Computed values

| Compound | Space group | System | experiment | Theory | Remark | Result |
|---|---|---|---|---|---|---|
| KTcO₄ (potassium pertechnetate) | #88 | 3 GPa | - | DFT-PBE | doubtful | orientationally averaged effective hole mass (harmonic average) 4.682 m₀ |
| ordered SnS₀.₅Se₀.₅ | - | 2D sheet | - | RPBE | - | calculated minimum vertical band gap 1.498 eV |
| rock-salt yttrium antimonide | #225 | - | - | PET-OMat-S (machine-learned potential) | without LO-TO splitting | ω_max(Γ) 152 cm^-1 |
| rock-salt ZnS | Fm-3m | - | ZnS (F-43m): Poisson's ratio 0.28 (Cleartran); ZnS (cubic, F-43m): shear modulus 33 GPa (polycrystal, 293 K, isotropic average from single-crystal data); ZnS (phase not stated): Young's modulus 75 GPa (polycrystal, CVD) | DFT-PBE | - | VRH shear modulus G 44.49 GPa; isotropic Young's modulus in the Voigt–Reuss–Hill (VRH) scheme 114.0 GPa; elastic tensor component C11 133.9 GPa; elastic tensor component C12 63.25 GPa; elastic tensor component C44 51.93 GPa; Poisson's ratio (Voigt–Reuss–Hill average) 0.281 |
| TaNbMo₃ | #160 | +2.4% [11̄00] uniaxial strain | - | DFT-r2SCAN | - | average volume per atom 16.7 Å3/atom |
| Li₈Se₃O | #221 | - | - | MACE-MPA-0 (machine-learned potential) | - | average volume per atom 15.6 Å3/atom |
| Ag2GaFeTe4 | I-4 | - | - | PET-OMat-S (machine-learned potential) | - | frequency of the lowest Γ-point optical mode (negative values denote imaginary frequencies) 35.21 cm^-1 |
| cubic perovskite SrNbO3 | Pm-3m | -2.4% biaxial strain in the (001) plane | - | WC | - | calculated electronic band gap 0.00 eV |
| ordered PbSe₀.₅Te₀.₅ | #166 | - | PbSe0.5Te0.5 (alloy, Fm-3m): band gap 0.3 eV (300 K, optical gap) | PBE0 | - | calculated electronic band gap 1.62 eV |
| ordered Al₀.₅Ga₀.₅As | #46 | - | - | PET-OMat-S (machine-learned potential) | - | enthalpy of formation -0.41 eV atom⁻¹ |
| ZnAl₂Se₄ (zinc aluminum selenide) | - | 2D sheet, in the unit cell of ZnAl₂S₄ | - | DFT-PBEsol | - | ionization potential (IP) 4.18 eV |
| AgCuVF6 | P42nm | - | - | PBE+U | - | enthalpy of formation -2.27 eV atom⁻¹ |
| ScYAl₂N₄ | #10 | biaxially strained by -1.5% in the (010) plane | - | DFT-PBEsol | - | strain energy per atom 7.286 meV atom⁻¹; average in-plane normal stress (+ tensile, − compressive) -7.344 GPa |
| ordered SnS₀.₈Se₀.₂ | #71 | biaxially strained by +2% in the (001) plane | - | DFT-PBE | - | longest Se–neighbour distance in the first coordination sphere 3.016 Å; strain perpendicular to the (001) plane -1.407 % |
| PbHgS₂ | #156 | - | - | HSE06@PBE | - | calculated minimum vertical band gap 1.679 eV |
| ordered Mg₀.₂Zn₀.₈O | #160 | 5 GPa | - | DFT-PBE | - | me* 0.17 m₀ |